r²SCAN+rVV10 predicts that Li5Ir4H (P63/mmc, hexagonal) has an incompressibility of 145 GPa.

DFT-PBEsol predicts that ScC (Immm, orthorhombic) has an incompressibility of 136 GPa.

DFT-r2SCAN gives Ti4AlSiN2 (Amm2, orthorhombic) an incompressibility of 175 GPa.

DFT-r2SCAN gives Na2AgAl4Ge2 (I4/mmm) an incompressibility of 51 GPa.

DFT-r2SCAN predicts that NbNi2Zn (Fm-3m, cubic) has an incompressibility of 196 GPa.

r²SCAN+rVV10 predicts that K3TaS4 (R3m) has an incompressibility of 22 GPa.

DFT-r2SCAN gives HfSnO4 (C2/c, monoclinic) an incompressibility of 209 GPa.

DFT-r2SCAN gives ordered ScIn0.5Al2.5 (P4/mmm, tetragonal) an incompressibility of 89 GPa.

r²SCAN+rVV10 gives Zn4Sb7AsO16 (Pm, monoclinic) an incompressibility of 57 GPa.

DFT-PBEsol predicts that Sn4WO11 (P-1, triclinic) has an incompressibility of 149 GPa.

r²SCAN+D4 predicts that GeSiTe (Cmcm, orthorhombic) has an incompressibility of 34 GPa.

r²SCAN+rVV10 gives pyrite-type CdS2 (Pa-3, cubic) an incompressibility of 71 GPa.

In experiments on MoSe2 (2H, P63/mmc), the bulk modulus is 45.7 GPa (high-pressure X-ray diffraction). r²SCAN+rVV10 gives MoSe2 (P63mc, hexagonal) an incompressibility of 50 GPa.

DFT-r2SCAN predicts that Ru4AlSi3 (P4/mmm, tetragonal) has an incompressibility of 265 GPa.

DFT-r2SCAN gives CoGe2 (Cmce, orthorhombic) an incompressibility of 145 GPa.

r²SCAN+rVV10 predicts that GeSiS4 (I-4) has an incompressibility of 30 GPa.